Compound & Space group & Case & measured & Theory & Calculated band gap [eV] \\
\hline
InSbS3 & Cmc21 & on the lattice of InAsS3 & - & DD-r2SCANH+SOC & 1.05 \\
C1 Ga1 N1 Zr1 & R3m & - & - & DFT (PBEsol) & 0.67 \\
Cd5Sn3Se8 & R-3m & -3% biaxial strain in the (0001) plane & - & optPBE-vdW & 0.00 \\
Sr2MgTe3 & P-3m1 & - & - & HSE06 hybrid DFT & 2.44 \\
Ag1 W1 & P4/nmm & - & - & HSE06 hybrid DFT & 0.00 \\
Cr1 Mo3 Ta1 Zr1 & R3m & on the lattice of HfZrCrMo3 & - & HISS & 0.00 \\
CsTlO2 & R-3m & -2.25% biaxial strain in the (0001) plane & - & HSE06 hybrid DFT & 2.33 \\
S1 Si1 Zr1 & P4/nmm & - & band gap = 0 eV (tetragonal layered, metallic, no gap) & mBJ & 0.00 \\
Au1 H5 Rb2 & I4mm & +1.2% biaxial strain in the (001) plane & - & HISS+SOC & 2.93 \\
Mg1 Zn1 Zr1 & P4/nmm & - & - & HSE06 hybrid DFT & 0.00 \\
In1 N8 Sc6 Y1 & Cmmm & - & - & HSE06 hybrid DFT & 1.45 \\
As3 Sr1 & C2/m & on the lattice of SrP3 & - & DFT (PBEsol) & 0.00 \\
monoclinic wolframite ScNbO$_{4}$ & - & on the lattice of InNbO4 & unstrained ScNbO4 (monoclinic wolframite-type, P2/c): band gap = 4.8 eV (powder, UV-vis diffuse reflectance) & HSE06 hybrid DFT & 5.02 \\
As2 Pb2 S1 Te4 & R3m & - & - & r2SCAN+rVV10 & 0.18 \\
Cd3 Mg2 S5 & I$\bar{4}$m2 & on the lattice of Mg2Cd3Se5 & - & DFT-LDA & 1.34 \\
Ba2SrW2O9 & R-3m & +2.25% shear strain between [1-100] and [0001] & - & SCAN0 & 5.12 \\